Computed values

We ran HSE06 on trigonal TiWVC3 [P3m1] and found that its D(E) averaged from about 0.2 eV below to about 0.2 eV above EF is 0.351 states/eV per atom, its G_VRH is 224.7 GPa, its polycrystalline Young's modulus (Hill) is 552.4 GPa, its elastic stiffness coefficient c11 is 634.0 GPa, its elastic stiffness coefficient c12 is 173.5 GPa and its elastic stiffness coefficient c13 is 213.2 GPa.

We ran HSE06 on Hf3VC4 [Pm-3m] and found that its lowest optical phonon frequency at Γ (imaginary shown as negative) is -155.6 cm-1.

We ran LAK on cubic TaCu3 [Pm-3m] (in the unit cell of TaCo3) and found that its calculated band gap is 0.0 eV.

We ran r2SCAN+D3(BJ) on monoclinic Au2In2Se3S [Pm] and found that its volume is 26 A^3/atom.

We ran r²SCAN on MgCdZnTeSe2 [Pm] and found that its volume is 28 A^3/atom.

We ran LDA+SOC on rhombohedral niobium monoxide [R-3m] (remark: without LO-TO splitting) and found that its highest-frequency Γ mode without LO–TO splitting is 414 cm-1.

We ran SevenNet-l3i5 (machine-learned potential) on cubic HfAuMg2 [F-43m] and found that its volume is 19 A^3/atom.

When In3B3As4Sb2 [P3m1] is calculated with PBEsol, the volume is 22 A^3/atom.

When trigonal RbMgBiCl6 [P312] is calculated with PET-OMAD-S (machine-learned potential), the elastic stiffness coefficient c44 is 6.35 GPa, the polycrystalline Poisson's ratio ν (Hill average) is 0.328, the longitudinal wave speed cL in a polycrystal is 2.700 km/s, the polycrystalline transverse sound velocity is 1.367 km/s and the Debye temperature from elastic wave velocities is 144.1 K.

We ran HISS on orthorhombic LaIBr2 [Cmc2_1] ([100] axis strained uniaxially by +1%) and found that its calculated direct band gap is 4.094 eV.

When Y4S [R-3m] is calculated with r2SCAN+SOC, the E_form is -0.9 eV atom⁻¹.

We ran CHGNet 0.3.0 (machine-learned potential) on ilmenite lithium niobate ((11-20) biaxial strain, ε∥ = +2%, ε⊥ = 0) (remark: without LO-TO splitting) and found that its highest-frequency Γ mode without LO–TO splitting is 706 cm-1. In experiments on unstrained LiNbO3 (R-3), the highest zone-centre phonon is 738 cm⁻¹ (powder, Raman scattering).